Task: estimate the HISS result for Ta6Cr2MoCo3 (Immm).
Answer: magnetization M 0.3 μ_B/atom

Q: What does PET-OMAD-S (machine-learned potential) give for TaW2B6 (R-3m) (-1.5% uniaxial strain along [11-20])?
A: The lowest optical-branch frequency at the BZ center (negative for an imaginary mode) is 89.36 cm^-1.

Task: estimate the SevenNet-0 (machine-learned potential) result for rhombohedral GaAl6N4As3 (R3m) (remark: doubtful: it relaxed to a cell whose proportions differ from the given one's by over 8%).
Answer: C44 16.86 GPa, isotropic Poisson ratio (VRH) 0.375, empirical Vickers hardness estimate 3.876 GPa, polycrystalline P-wave velocity 5.551 km s⁻¹, aggregate shear-wave velocity V_S 2.482 km s⁻¹ and Debye temperature (elastic) 341.2 K

Q: What does r²SCAN give for tetragonal Ti4Mo (I4/m)?
A: The average volume per atom is 17 Å^3/atom.

Q: What does DFT-LDA give for monoclinic LaYTa2O8 (P2) (remark: doubtful: it includes the strain energy of another functional's geometry)?
A: The heat of formation is -3.6 eV atom⁻¹.

Task: estimate the r²SCAN result for cubic Cu3PSe4 (P-43m).
Answer: average volume per atom 20 Å^3/atom
Measurements on Cu3PSe4 (Pmn21) find a volume of 20.39 Å³/atom (diffraction).

Task: estimate the GGA-PBEsol result for cubic ZrIn6 (Fm-3m).
Answer: heat of formation -0.1 eV atom⁻¹

Task: estimate the PET-OMat-S (machine-learned potential) result for orthorhombic Ba4N2Se (Cmcm).
Answer: heat of formation -0.8 eV atom⁻¹

Task: estimate the SevenNet-0 (machine-learned potential) result for orthorhombic Ir2CrGaO8 (Immm).
Answer: G_VRH 72.38 GPa, VRH Young's modulus 191.8 GPa, maximum zone-centre vibrational frequency of the computational cell 712.9 cm^-1, excess enthalpy over a mechanical mixture of Cmmm IrGaO4 and Cmmm IrCrO4 4.473 meV per atom, isotropic Poisson ratio (VRH) 0.325 and polycrystalline P-wave velocity 5.868 km s⁻¹

Task: estimate the GGA-PBEsol result for tetragonal LaEr2Tl (P4/mmm).
Answer: average volume per atom 30 Å^3/atom

Task: estimate the GGA-PBEsol result for tetragonal Pd2CuZn (P4mm).
Answer: bulk modulus 171 GPa

Q: What does r²SCAN give for Cd3Be3S5Te (P3m1)?
A: The ρ is 4.301 g/cc, the average nearest-neighbor distance is 2.283 Å, the a-axis lattice constant is 3.839 Å, the lattice parameter c is 19.73 Å and the average distance from the Be site to its 4 nearest neighbors is 2.247 Å.